Calculated properties

compound & symmetry & system & method & remark & theoretical smallest direct gap [eV] & expt. \\
\hline
monoclinic NaOH & - & (010) face, 8.4-Å-thick slab & HSE06@PBE & - & 4.323 & - \\
GaAl2As3 & P3m1 & (11-20) surface, 6.0 Å film & PBE0@PBE & - & 1.876 & - \\
rhombohedral ordered PbS$_{0.5}$Se$_{0.5}$ & R$\bar{3}$m, no. 166 & - & HSE06 & - & 0.728 & PbS0.5Se0.5 (alloy, Fm-3m): band gap = 0.33 eV (300 K) \\
tetragonal ZrO$_2$ & P4$_2$/nmc, no. 137 & (100) face, 7.2-Å-thick slab & r2SCAN & - & 4.102 & ZrO2 (tetragonal, P42/nmc): smallest direct gap = 5.87 eV (film, nanostructure, 5 nm layers in Al2O3 nanolaminate, Al2O3 absorption subtracted, optical transmission and reflection) \\
trigonal ordered Ga$_{0.75}$Al$_{0.25}$N & P3m1, no. 156 & (11$\bar{2}$0) face, 6.4-Å-thick slab & HSE06@PBE & - & 3.158 & Ga0.75Al0.25N (alloy, P63mc): band gap = 3.95 eV (film, 106 nm, 300 K, spectroscopic ellipsometry) \\
HgTe & - & (110) film, about 7 Å thick, with Se for the outermost Te & HSE06@PBE & - & 0.981 & - \\
monoclinic ordered RuGe$_{0.5}$Si$_{0.5}$ & P2$_1$, no. 4 & - & PBE & doubtful: the gap is so narrow that the bands may be crossed or inverted & 0.282 & RuGe0.5Si0.5 (alloy, P213): band gap = 0.2 eV (electrical transport) \\
Ge5SiAsP5 & Cm & - & HSE06@PBE & - & 0.809 & - \\
orthorhombic TiO$_2$ & Pnma, no. 62 & (001) face, 18.0-Å-thick slab & PBEsol & - & 2.803 & bulk TiO2 (anatase, I41/amd): smallest direct gap = 3.5 eV \\
rhombohedral Sb$_2$Se$_2$Te & R3m, no. 160 & - & r2SCAN+D3(BJ) & - & 0.330 & - \\
clinopyroxene MgGeO$_3$ & C2/c, no. 15 & (001) face, 10.2-Å-thick slab & PBEsol & - & 2.533 & bulk MgGeO3 (Pbca): optical gap = 5.68 eV (polycrystal, 295 K, diffuse reflectance) \\
β-Ga$_2$O$_3$ & C2/m, no. 12 & (100) face, 17.9-Å-thick slab & PBE & - & 2.178 & bulk Ga2O3 (β, C2/m): smallest direct gap = 4.9 eV (ARPES) \\
trigonal CaSr$_2$F$_6$ & P$\bar{3}$m1, no. 164 & - & HSE06@PBE & - & 9.505 & - \\
HfMoO5 & Pmn21 & - & PBE0@PBE & - & 3.170 & - \\
trigonal Mo$_2$AlKO$_8$ & P$\bar{3}$m1, no. 164 & - & HSE06@PBE & - & 5.790 & - \\
monoclinic ordered In$_{0.25}$Ga$_{0.75}$Se & Cm, no. 8 & ultrathin sheet, thickness of 2 layers & HSE06@PBE & - & 2.007 & - \\
VCoSi & F-43m & - & HSE03 & - & 1.817 & - \\
GeSi2 & C2/m & - & LDA & - & 0.967 & - \\
ZnO & - & - & HSE06@PBE & - & 2.449 & band gap = 3.2 eV (bulk) \\
GeBiSbTe₄ & R3m, rhombohedral & two-dimensional crystal, 1L & optB88-vdW & - & 1.014 & bulk GeBiSbTe4 (trigonal, R-3m): band gap = 0.2 eV \\
monoclinic Zn$_2$Na$_2$S$_3$ & P2$_1$/c, no. 14 & (010) face, 7.1-Å-thick slab & HSE06@PBE & - & 3.494 & bulk Zn2Na2S3 (C2/c): band gap = 3.6 eV (powder, diffuse reflectance) \\
monoclinic ordered Mg$_{0.5}$Cd$_{0.5}$I$_2$ & C2/m, no. 12 & ultrathin sheet, thickness of 2 layers & PBE+D3(BJ) & - & 2.538 & - \\
tetragonal Zn$_2$MgS$_2$Se & I$\bar{4}$m2, no. 119 & (100) face, 4.0-Å-thick slab & PBE & - & 2.654 & - \\
tetragonal ordered Sn$_{0.5}$Si$_{0.5}$O$_2$ & P$\bar{4}$2$_1$m, no. 113 & - & HSE03 & - & 3.677 & - \\